First-principles data

Crystal	Symmetry	Method	Result	measured
Y₃Zn₂Ga₉ intermetallic	Immm	r2SCAN meta-GGA	modulus of rigidity 46.6 GPa; Young's modulus 117 GPa; Poisson's ratio ν 0.26; ρ 6.61 g/cm³; inverse volume compressibility 81.4 GPa; universal anisotropy index A^U 0.15	-
Ca₄InSnP₂ (calcium indium tin phosphide)	Amm2	r2SCAN+rVV10	tin 5p band centre (filled states only, Fermi level at zero) -1.58 eV; n(P 3p) per atom summed over filled states 4.9; phosphorus 3p band centre (filled states only, Fermi level at zero) -1.47 eV	-
La₅YMg₆ intermetallic	Cmmm	r2SCAN meta-GGA	shortest Y–Mg distance 3.34 Å; shortest La–Mg distance 3.38 Å	-
Ca₃CuGe₂ (calcium copper germanide)	Pnma	r2SCAN meta-GGA	calculated E_g 0.00 eV	-
Lu₅Sn₃O (lutetium tin oxide)	P6₃/mcm	r2SCAN meta-GGA	shortest Lu–O distance 2.49 Å; shortest Lu–Sn distance 2.99 Å	-
MgCm₂IrO₆	P2₁/c	HSE06 hybrid DFT	calculated E_g 1.23 eV	-
In1 S1 Te1	P2₁/c	r2SCAN+rVV10	effective hole mass parallel to b 0.17 m₀; c-axis hole effective mass 0.57 m₀; effective mass of holes in the a direction 13 m₀	-
Rb₃NaAu₂Bi₂ intermetallic	Pm	r2SCAN+rVV10	calculated smallest direct gap including spin–orbit coupling (SOC) 0.88 eV	-
Ti₄CuSnC₂ (titanium copper tin carbide)	P6̄m2	r2SCAN meta-GGA	Cu local moment 0.06 Bohr magnetons	-
GaZrS	P4/nmm	r2SCAN meta-GGA	n(S 3p) per atom summed over filled states 4.6; sulfur 3p band centre (filled states only, Fermi level at zero) -4.19 eV	-
C₄H₄Cl₄O₃	P2₁/c	r2SCAN+rVV10	cell volume per atom 13.6 Å^3/atom	volume = 14.61 Å³/atom (293 K, diffraction)
Cs1 H5 N2	Pnma	r2SCAN meta-GGA	ratio of bulk to shear moduli (K/G) 2.20; speed of sound (longitudinal) 2.79 km/s; transverse elastic wave velocity v_t 1.48 km/s; mean sound velocity v_m 1.66 km/s; characteristic Debye temperature Θ 217 K; theoretical minimum κ_L 0.62 W/(m·K)	-